Simulation summary

r²SCAN gives Co₄FeNi₄ in No. 139 a G-modulus of 95 GPa and a Young's modulus E of 248 GPa.

r2SCAN+rVV10 gives Mg₄PdY in No. 51 a G-modulus of 27 GPa and a Young's modulus E of 69 GPa.

r²SCAN predicts that Rh₂Si₂Sr in No. 139 has a G-modulus of 71 GPa and a Young's modulus E of 170 GPa.

r²SCAN gives Hf₂Ni₂Pd in No. 127 a G-modulus of 63 GPa and a Young's modulus E of 169 GPa.

r2SCAN+rVV10 predicts that GeTi₂ in No. 140 has a G-modulus of 102 GPa and a Young's modulus E of 247 GPa.

r²SCAN gives As₃SeZr₂ in No. 129 a G-modulus of 51 GPa and a Young's modulus E of 133 GPa.

r2SCAN+U+rVV10 predicts that orthorhombic perovskite LaO₃V has a G-modulus of 47 GPa and a Young's modulus E of 131 GPa.

r2SCAN+rVV10 predicts that CdWN2 in P63mc has a G-modulus of 96 GPa and a Young's modulus E of 250 GPa.

r²SCAN predicts that Ag₈La₇O₁₆Zr in No. 8 has a G-modulus of 22 GPa and a Young's modulus E of 61 GPa.

DFT-LDA predicts that P₂Pd₂Y in No. 139 has a G-modulus of 62 GPa and a Young's modulus E of 165 GPa.

GGA-PBEsol predicts that Ge₂Hf₃ in No. 127 has a G-modulus of 92 GPa and a Young's modulus E of 227 GPa.

r2SCAN+rVV10 gives orthorhombic PtSi a G-modulus of 79 GPa and a Young's modulus E of 209 GPa.

r²SCAN gives Zr3Zn2O in P4132 a G-modulus of 73 GPa and a Young's modulus E of 185 GPa.

r2SCAN+rVV10 predicts that BaGaZn in No. 187 has a G-modulus of 14 GPa and a Young's modulus E of 38 GPa.

r²SCAN gives Cu₂NiO₂ in No. 15 a G-modulus of 23 GPa and a Young's modulus E of 64 GPa.

r²SCAN gives RhPt3 in I4/mmm a G-modulus of 90 GPa and a Young's modulus E of 242 GPa. Experiment gives RhPt3 (alloy, Fm-3m) a Young's modulus of 201.3 GPa (compiled from Darling).

r2SCAN+rVV10 gives Ge₂Zr in No. 63 a G-modulus of 82 GPa and a Young's modulus E of 201 GPa.

r²SCAN gives NiO₄₈Rh₈Sr₇Te₈ in No. 1 a G-modulus of 43 GPa and a Young's modulus E of 111 GPa.

r²SCAN gives NiTh in No. 62 a G-modulus of 18 GPa and a Young's modulus E of 51 GPa.

r²SCAN gives Cd2Ge2As3P in C2 a G-modulus of 33 GPa and a Young's modulus E of 84 GPa.

r²SCAN predicts that AlFe₂Y in No. 166 has a G-modulus of 51 GPa and a Young's modulus E of 130 GPa.

GGA-PBEsol gives B₄Nb₂Ti in No. 71 a G-modulus of 228 GPa and a Young's modulus E of 535 GPa.

r²SCAN predicts that GaO₃Sc in No. 12 has a G-modulus of 71 GPa and a Young's modulus E of 185 GPa.

r2SCAN+rVV10 predicts that BiCaLaO₆Sr in No. 7 has a G-modulus of 58 GPa and a Young's modulus E of 150 GPa.